Simulation summary

## Cs3ClBr2 (P-3m1)
DFT-PBEsol results
remark: without LO-TO splitting
highest-frequency Γ mode without LO–TO splitting: 124 cm^-1

## Al2 Cu4 Sc1 Ti1 (P4/mmm, no. 123)
PET-OMat-S (machine-learned potential) results
formation enthalpy: -0.37 eV per atom

## Al1 Ca1 Cl2 F4 In1 (C2, no. 5)
DFT-PBEsol results
isotropic aggregate VP: 3.300 km/s
transverse sound velocity vt of the polycrystalline aggregate: 1.586 km/s
Debye temperature (elastic): 195.0 K

## Bi1 Lu2 O6 Sb1 (R3, no. 146), +1% (0001) biaxial strain
MS-B86bl results
remark: doubtful
volume: 17.6 Å^3/atom

## Mo2 Nb3 Ta1 W2 (I4mm, no. 107)
DFT-HSE06 results
DOS near EF (about ±0.4 eV): 0.610 states/eV per atom
modulus of rigidity (Hill average): 66.58 GPa
VRH-averaged elastic modulus E: 183.3 GPa
highest Gamma-point phonon wavenumber of the calculated cell: 267.2 cm^-1
Ta2WMo–Nb2WMo mixing energy (P4/mmm endmembers as reference): -0.806 meV/atom
Poisson's ratio from the Hill-averaged bulk and shear moduli: 0.376

## In1 N4 Sc2 Y1 (I4/mmm, no. 139)
DD-RSH-CAM results
calculated Eg: 1.70 eV

## Au2 Cd1 Ge1 S2 Se2 (P1, no. 1)
DFT-PBEsol results
remark: without LO-TO splitting
highest-frequency Γ mode without LO–TO splitting: 393 cm^-1

## ordered Hg0.2Zn0.8S (I-4, no. 82), +1.6% (001) biaxial strain
DFT-r2SCAN results
out-of-plane strain normal to (001): -2.028 %

## silicon (Si) (C2/m, no. 12), +3% (001) biaxial strain
SCC-DFTB (tight binding) results
volume: 22.1 Å^3/atom
experiment: unstrained Si (Fd-3m): volume = 20.02 Å³/atom (298 K, diffraction)

## Au1 Cd1 N1 Ni2 (P4/mmm, no. 123)
PBEsol+DMFT results
highest long-lived on-site d-electron moment in the paramagnetic (PM) phase: 0.144 Bohr magnetons
largest unscreened (instantaneous) d-shell local moment: 1.047 Bohr magnetons
quasiparticle mass enhancement factor m*/mb: 1.537

## tantalum digermanide (TaGe2) (Fddd, no. 70)
HSEsol+SOC results
volume: 15.8 Å^3/atom
experiment: TaGe2 (P6222): volume = 15.79 Å³/atom (diffraction)

## Au1 Bi1 Ca1 (F-43m, no. 216)
HSEsol results
calculated Eg: 0.00 eV

## Mg1 Se1 Te2 Zn2 (Imm2, no. 44)
rev-vdW-DF2 results
volume: 28.3 Å^3/atom

## Cr1 Fe1 Pt2 (I-4m2, no. 119)
DFT-PBEsol results
remark: without LO-TO splitting
highest-frequency Γ mode without LO–TO splitting: 213 cm^-1

## Ba1 Pt1 Si1 Zn2 (I4mm, no. 107)
DFT (LDA) results
volume: 19.3 Å^3/atom

## Rb2KNa3F6 (C2)
DFT-PBEsol results
electron effective mass: 0.53 m0